Computed values

| Formula | Space group | Functional | Volume [Å^3/atom] | observed |
|---|---|---|---|---|
| Al2S3 | R-3c | HSE06 | 17 | - |
| Li5Zn2Ni3In5O15 | Imm2 | r²SCAN | 10 | - |
| GeHgS4Zn | I-4 | r²SCAN | 22 | - |
| Lu2O7Ti2 | P21 | r2SCAN+U | 11 | - |
| Pt5Te6 | R-3m | r2SCAN+rVV10 | 23 | - |
| Co3O4 | Fd-3m | r2SCAN+U | 9 | volume 9.37 Å³/atom (diffraction) |
| Al3O6Y | C2/c | r²SCAN | 11 | - |
| O7TiV2 | Pa-3 | r2SCAN+U | 16 | - |
| linzhiite (FeSi2) | - | r²SCAN | 12 | volume 12.88 Å³/atom (diffraction) |
| AsOCl | P212121 | r2SCAN+D4 | 22 | - |
| HfOsTe | F-43m | r2SCAN+rVV10 | 21 | - |
| Ag3BrRu4STe8 | P21 | r2SCAN+rVV10 | 23 | - |
| Sr7Bi3O2 | I4/mmm | r2SCAN+rVV10 | 30 | - |
| Ac8O3Sn4 | P4mm | r2SCAN+rVV10 | 31 | - |
| AlB4Y | Pbam | r2SCAN+rVV10 | 10 | - |
| NaLuF4 | P21/m | r²SCAN | 13 | - |